{"formula": "Ta4N", "sg": "P2/m", "xc": "DFT (r2SCAN)", "mean atomic volume [Å³ per atom]": 15.4}
{"formula": "CuMgNiCoSe4", "sg": "P2_1/m", "xc": "r²SCAN+rVV10", "mean atomic volume [Å³ per atom]": 17.6}
{"formula": "Ta2Au2Ge", "sg": "P4/m", "xc": "DFT (r2SCAN)", "mean atomic volume [Å³ per atom]": 17.4}
{"formula": "MnVBO4", "sg": "Pnma", "xc": "hybrid DFT (HSE06)", "mean atomic volume [Å³ per atom]": 9.4}
{"formula": "Ag2HfIrO5", "sg": "Cmc2_1", "xc": "DFT (r2SCAN)", "mean atomic volume [Å³ per atom]": 13.0}
{"formula": "CrWO4", "sg": "Cmmm", "xc": "r²SCAN+U", "mean atomic volume [Å³ per atom]": 10.7}
{"formula": "W5Si2", "sg": "P4/mbm", "xc": "DFT (r2SCAN)", "mean atomic volume [Å³ per atom]": 14.8}
{"formula": "K5Ag8ScF32", "sg": "P422", "xc": "DFT (r2SCAN)", "mean atomic volume [Å³ per atom]": 15.7}
{"formula": "FeTa2Te6", "sg": "C2/m", "xc": "r²SCAN+rVV10", "mean atomic volume [Å³ per atom]": 27.0}
{"formula": "YMo2N5", "sg": "C2/c", "xc": "r²SCAN+rVV10", "mean atomic volume [Å³ per atom]": 10.7}
{"formula": "CoNi3", "sg": "Pmma", "xc": "DFT (r2SCAN)", "mean atomic volume [Å³ per atom]": 10.6}
{"formula": "Ba3(PO4)2", "sg": "R-3m", "xc": "r²SCAN+rVV10", "mean atomic volume [Å³ per atom]": 14.5, "lab value": "volume 14.54 Å³/atom (diffraction)"}
{"formula": "ScSb3S6", "sg": "Pnma", "xc": "r²SCAN+rVV10", "mean atomic volume [Å³ per atom]": 23.6}
{"formula": "In2WO5", "sg": "P2_1/c", "xc": "DFT (r2SCAN)", "mean atomic volume [Å³ per atom]": 14.0}
{"formula": "Cu2Ge2O5", "sg": "Cmmm", "xc": "DFT (r2SCAN)", "mean atomic volume [Å³ per atom]": 11.8}
{"formula": "Nb2VS9", "sg": "P2_1/m", "xc": "r²SCAN+rVV10", "mean atomic volume [Å³ per atom]": 18.4}